Calculated properties

Task: estimate the GGA-PBEsol result for K3LaBr6 [Fm-3m, #225].
Answer: CBM effective mass 0.45 m0

Q: What does GGA-PBE give for Ge3Si [R3m, #160]?
A: The theoretical energy band gap is 0.21 eV.

Q: What does PBE+rVV10L give for LiTaO3 [R-3c]?
A: The ΔHf is -2.76 eV atom⁻¹.
As measured, LiTaO3 (hexagonal, R3c) has a formation enthalpy of -1419.2 kJ/mol (298 K).

Task: estimate the PW91 result for cubic TiO2 [Fm-3m, #225].
Answer: ΔHf -2.79 eV atom⁻¹
Experiment gives TiO2 (P42/mnm) a formation enthalpy of -943.9 kJ/mol (298 K, CODATA review of thermochemical data).

Task: estimate the r²SCAN result for EuCo2As2 [I4/mmm, #139].
Answer: maximum local spin moment 6.459 μ_B

Q: What does WC give for GaAlO3 [R3c, #161] (+1.6% (0001) biaxial strain)?
A: The volume is 9.5 Å³/atom.

Task: estimate the SevenNet-l3i5+D3(BJ) (machine-learned potential) result for GaAlN2 [P3m1, #156] (under uniaxial strain of +1% in the [0001] direction).
Answer: energy difference ΔE with respect to the unstrained lattice 1.108 meV atom⁻¹ and uniaxial stress (tension positive) 3.251 GPa

Task: estimate the DFT-LDA result for Sc3BSn [Pm-3m, #221] (under uniaxial strain of +1% in the [111] direction) (remark: without LO-TO splitting).
Answer: highest-frequency Γ mode without LO–TO splitting 481 cm^-1

Task: estimate the EAM (force field) result for PtAu [R-3m].
Answer: Debye temperature ΘD from the average sound velocity 201.7 K

Q: What does MACE-MPA-0 (machine-learned potential) give for Cs2Tl2Br3Cl3 [Fmm2, #42] (under uniaxial strain of -1.6% in the [010] direction)?
A: The volume is 39.1 Å³/atom.

Q: What does GGA-PBEsol give for TiMoN2 [P-6m2, #187]?
A: The volume is 9.7 Å³/atom.

Task: estimate the PET-OMat-S (machine-learned potential) result for CaZnGeSe3 [P-6, #174].
Answer: lowest zone-center optical phonon frequency (negative if imaginary) -132.3 cm^-1

Q: What does r²SCAN give for K2SnGeCl6 [Pm, #6] (-0.75% (100) biaxial strain)?
A: The volume is 29.7 Å³/atom.

Q: What does PET-OMAD-S (machine-learned potential) give for Ruddlesden-Popper Ba2PbO4 [I4/mmm] (+5.4% shear strain between [001] and [110]) (remark: without LO-TO splitting)?
A: The highest-frequency Γ mode without LO–TO splitting is 547 cm^-1.

Q: What does GGA-PBEsol give for W2ReO9 [P4/mmm, #123]?
A: The theoretical energy band gap is 0.00 eV.

Q: What does SevenNet-0 (machine-learned potential) give for HfZrRe2Si2 [P-62m]?
A: The ΔHf is -0.77 eV atom⁻¹.